{"formula": "Li4SSe", "sg": "#166", "case": "arsenic dopant on a sulfur site (As(S)), with 14.3% arsenic", "xc": "DFT-PBE", "a-axis lattice constant [Å]": 4.190, "lattice parameter c [Å]": 20.33, "average of the 8 shortest interatomic distances from the doping site [Å]": 2.617, "relative change in mean atomic volume [%]": 1.611}
{"formula": "Al2SeS", "sg": "P-6m2", "case": "P substituting for Se, 12.5% P", "xc": "HSEsol", "calculated widest gap in the density of states around E_F [eV]": 0.885, "calculated energy separation between the highest filled and lowest empty states [eV]": 0.128, "largest on-site spin moment [Bohr magnetons]": 0.217}
{"formula": "Ge2Si", "sg": "Cm", "xc": "DFT-PBE", "a-axis lattice constant [Å]": 6.933, "length of lattice vector b [Å]": 12.01, "lattice parameter c [Å]": 4.006}
{"formula": "As2Se3", "sg": "R-3m", "case": "sheet, 3 layers", "xc": "DFT-PBEsol", "ionization potential (IP) [eV]": 5.1}
{"formula": "lanthanum orthotantalate", "sg": "#15", "xc": "DFT (LDA)", "remark": "doubtful: it includes the strain energy of another functional's geometry", "formation energy [eV per atom]": -3.6}
{"formula": "soda niter (NaNO3)", "case": "mercury dopant on a sodium site (Hg(Na)), 1-in-8 replacement", "xc": "HSE06@PBE", "calculated widest gap in the density of states around E_F [eV]": 2.650, "calculated energy separation between the highest filled and lowest empty states [eV]": 0.963, "total magnetic moment per cell [Bohr magnetons]": 1, "largest on-site spin moment [Bohr magnetons]": 0.332}
{"formula": "hexagonal nickel(II) selenide", "xc": "SCAN", "density of electronic states g(E) within roughly 0.4 eV on either side of the Fermi level [states/eV per atom]": 0.664}
{"formula": "cubic boron monoarsenide", "sg": "#216", "case": "(110) facet, slab thickness = 6.8 Å", "measured": "bulk BAs (F-43m): smallest direct gap 4.12 eV (298 K, ellipsometry)", "xc": "DFT-PBE", "calculated smallest direct gap [eV]": 1.593}
{"formula": "SnSiO4", "sg": "Cmmm", "case": "(010) surface, 6.5 Å film", "xc": "r2SCAN+rVV10", "remark": "doubtful: it includes the strain energy of another functional's geometry", "specific surface energy [J/m^2]": 1.5}
{"formula": "HfZrZn", "case": "slab cut parallel to the (110) plane, approx. thickness 9 Å, Mg instead of the outermost Zn", "xc": "DFT (LDA)", "work function [eV]": 4.3}
{"formula": "In3Sn", "sg": "#65", "case": "zinc dopant on an indium site (Zn(In)) (next to 10 In and 2 Sn), 1-in-24 replacement", "xc": "DFT-PBE", "remark": "doubtful", "ΔE_sub [eV]": 0.3}
{"formula": "Hf5C2N3", "sg": "R-3m", "xc": "PET-OMAD-S (machine-learned potential)", "formation energy [eV per atom]": -1.6}
{"formula": "Ba4SiGe3O12", "sg": "#1", "xc": "vdW-DF-cx", "directionally averaged hole effective mass (harmonic mean) [m₀]": 3.779}
{"formula": "Sn3SiGeC3", "sg": "#156", "case": "2D slab, thickness 1 layer", "xc": "vdW-DF2", "remark": "doubtful", "work function [eV]": 4.1}
{"formula": "rutile germanium oxide", "case": "(100) facet, slab thickness = 4.4 Å", "measured": "bulk GeO2 (rutile, P42/mnm): band gap 4.68 eV", "xc": "HSE06@PBE", "calculated smallest direct gap [eV]": 4.472}
{"formula": "GaAl4P5", "sg": "#44", "xc": "HSE06@PBE", "calculated bandgap [eV]": 2.3}
{"formula": "WSeTe", "sg": "#186", "case": "2D slab, thickness 1 layer", "xc": "rev-vdW-DF2", "directionally averaged hole effective mass (harmonic mean) [m₀]": 0.543}
{"formula": "Pb4Se3S", "sg": "#221", "xc": "rVV10+SOC", "mixing energy relative to PbSe and PbS in the Fm-3m structure [meV atom⁻¹]": 9.089}
{"formula": "magnesium metagermanate", "sg": "#12", "case": "(100) facet, slab thickness = 18.5 Å", "xc": "RPBE", "specific surface energy [J/m^2]": 0.2}
{"formula": "Ga6Te3SeS2", "case": "neutral Ga vacancy (next to 1 Ga and 3 Te) in a sheet, 36-atom cell", "xc": "PW91", "remark": "doubtful", "work function [eV]": 5.1}
{"formula": "zinc-blende GaP", "sg": "F-43m", "case": "neutral P vacancy, 32-atom cell, Ga-rich", "xc": "DFT-PBE", "energy of formation [eV]": 2.7}
{"formula": "CsCd4P3", "sg": "R-3m", "case": "(11-20) surface, 4.3 Å film", "xc": "r2SCAN+D3(BJ)-ATM", "electron affinity χ [eV]": 2.0}
{"formula": "tetragonal thallium monosulfide", "sg": "#140", "measured": "volume 25.76 Å³/atom (diffraction)", "xc": "DFT-PBEsol", "volume [Å³ per atom]": 25}
{"formula": "TcNi3", "sg": "#221", "xc": "MACE-MPA-0 (machine-learned potential)", "formation energy [eV per atom]": 0.2}
{"formula": "niobia", "case": "2D slab", "xc": "DFT-PBEsol", "electron affinity χ [eV]": 6.5}
{"formula": "MnP-type NiSi", "sg": "Pnma", "case": "(001) surface, 11.0 Å film", "xc": "DFT-PBEsol", "specific surface energy [J/m^2]": 2.1}
{"formula": "C49 titanium disilicide", "sg": "#63", "case": "neutral hydrogen at an interstitial site (H(i)), 30-atom host supercell", "xc": "DFT (r2SCAN)", "density of electronic states g(E) within roughly 0.4 eV on either side of the Fermi level [states/eV per atom]": 0.273}
{"formula": "monoclinic indium(II) selenide", "sg": "#12", "case": "2D slab, 2L", "xc": "PBE+D3", "ionization potential (IP) [eV]": 5.5}
{"formula": "WMoSi4", "sg": "#12", "case": "(100) facet, slab thickness = 15.6 Å", "xc": "DFT-PBEsol", "work function [eV]": 4.5}
{"formula": "wurtzite magnesium selenide", "sg": "#186", "case": "(10-10) facet, slab thickness = 18.3 Å", "measured": "bulk MgSe (zinc blende, F-43m): band gap 4.05 eV (300 K)", "xc": "HSE06@PBE", "calculated bandgap [eV]": 3.5}
{"formula": "NaYbS2", "sg": "R-3m", "measured": "band gap 2.7 eV (optical absorption)", "xc": "DFT-PBEsol", "remark": "4f levels left out", "calculated widest gap in the density of states around E_F [eV]": 2.184, "calculated energy separation between the highest filled and lowest empty states [eV]": 2.184}
{"formula": "Hf3Zr2N5", "sg": "#12", "xc": "PW91", "remark": "doubtful: it includes the strain energy of another functional's geometry", "formation energy [eV per atom]": -1.8}